First-principles data

orthorhombic Nb3W3Al2 (space group Pmm2) / PET-MAD-S 1.6 (machine-learned potential) / bulk modulus 174 GPa
NbSiC2 (space group P3m1), -1% uniaxial strain along [11-20] / PET-OMAD-S (machine-learned potential) / volume 12.1 Å³/atom
AlGa2N3 (space group Cc) / revPBE+D3(BJ) (remark: doubtful: it includes the strain energy of another functional's geometry) / formation energy -0.87 eV/atom
orthorhombic Al4PBi2Sb (space group Pmm2) / PET-OMat-S (machine-learned potential) / lowest optical phonon at the zone centre (negative if imaginary) 40.45 cm⁻¹
2H-copper gallium oxide (space group P6_3/mmc), (0001) plane strained biaxially by -1% / DFT (PBE) / strain normal to the (0001) plane 0.410 %
wurtzite GaN (space group P63mc) / DFT (PBE) / elastic constant C33 356.2 GPa / elastic constant C44 89.11 GPa / Poisson's ratio (Hill average) 0.253 / Vickers hardness (empirical estimate) 15.71 GPa / longitudinal speed of sound in a polycrystal 7.289 km/s / transverse speed of sound in a polycrystal 4.194 km/s; vs measured: C33 = 398 GPa (single crystal, 300 K), C44 = 105 GPa (wurtzite, single crystal, bulk), Poisson's ratio = 0.255 (isotropic average of measured elastic constants), microindentation hardness = 10.2 GPa (wurtzite), longitudinal speed of sound = 8 km/s (wurtzite), transverse speed of sound = 4.44 km/s (from the single-crystal elastic constants)
orthorhombic AuAsS (space group Pnma) / DFT (PBEsol) (remark: doubtful: it includes the strain energy of another functional's geometry) / formation energy 0.06 eV/atom
Hf2ZrS5Se, nanosheet / DFT (PBEsol) / ionization energy 6.14 eV
ScTaO4 (space group Cmmm) / WC (remark: doubtful) / mean electron effective mass 0.86 m_e
orthorhombic BaSrZr2O6 (space group Amm2), uniaxial strain ∥ [001]: -1.2% / SevenNet-0 (machine-learned potential) / energy relative to the unstrained cell 1.258 meV/atom / uniaxial stress, positive in tension -2.235 GPa
cubic MnRhNiSn (space group F-43m), (111) plane strained biaxially by +3% / revPBE / net magnetic moment 1.10 μB/atom; vs measured: unstrained MnRhNiSn (L2_1 Heusler, Fm-3m): saturation moment per atom = 1.01 μB
tetragonal Pb2NbTiO6 (space group P4/mmm), (110) plane strained biaxially by +3.6% / DFT-LDA / volume 12.8 Å³/atom
Hf3GeO8 (space group Pmm2) / SevenNet-l3i5 (machine-learned potential) / volume 11.2 Å³/atom
MgMnO2 (space group C2/m) / r2SCAN meta-GGA (remark: doubtful) / hole mass (harmonic mean over directions) 1.796 m_e
rhombohedral GaAlP2 (space group R3m), [0001]–[1-100] shear strain: +2.4% / GFN1-xTB (tight binding) (remark: without LO-TO splitting) / highest zone-center phonon frequency 395 cm-1
InGaAl2Sb4 (space group P1), P1 order with 54% unlike pairs / HSE06 hybrid DFT (remark: doubtful: it includes the strain energy of another functional's geometry) / energy relative to the Cm order with 46% unlike pairs 1.164 meV/atom
orthorhombic sodium antimonide (Na3Sb) (space group Pmm2), at a pressure of 1 GPa / LAK / volume 27.1 Å³/atom; vs measured: Na3Sb (P63/mmc) at ambient pressure: volume = 29.48 Å³/atom (diffraction)
trigonal CdZnSSe (space group P3m1), -3.6% strain along [0001], no Poisson relaxation / HSE06@PBE / calculated smallest direct gap 2.513 eV; vs measured: Cd0.5Zn0.5S0.5Se0.5 (wurtzite, P63mc): band gap = 2.45 eV (film, 300 K, optical transmission)
CdI2-type iron(II) bromide, at the lattice parameters of CoBr2 / DFT (PBE) / net magnetic moment 1.33 μB/atom; vs measured: unstrained FeBr2 (P-3m1): saturation moment per atom = 1.416 μB (in a saturating field, 4.2 K, magnetization above the metamagnetic transition at 3.15 T)
indium nitride (InN) / DFT (PBEsol) / lattice constant a 3.531 Å / lattice constant c 5.704 Å / density 6.947 g/cm³ / mean distance to the nearest neighbour 2.152 Å / shortest distance from N to its first shell of neighbours 2.152 Å / longest distance from N to its first shell of neighbours 2.161 Å; vs measured: a = 3.533, c = 5.692 Å, density = 6810 kg/m³ (wurtzite, 300 K)
orthorhombic EuTmMnC2 (space group Pnma) / PBE+U / lattice constant a 6.313 Å / lattice constant b 5.186 Å / lattice constant c 9.958 Å
Hf2Ru5N7 (space group C2/m) / RPBE (remark: doubtful: it includes the strain energy of another functional's geometry) / formation energy 0.12 eV/atom
platinum ditelluride (PtTe2), nanosheet, +1.5% uniaxial strain along the shortest lattice vector / r2SCAN meta-GGA / ionization energy 4.89 eV
monoclinic Si5GeN8 (space group Pm), (001) plane strained biaxially by -1.5% / r2SCAN meta-GGA / longest distance from Ge to its first shell of neighbours 1.821 Å / strain normal to the (001) plane 1.072 %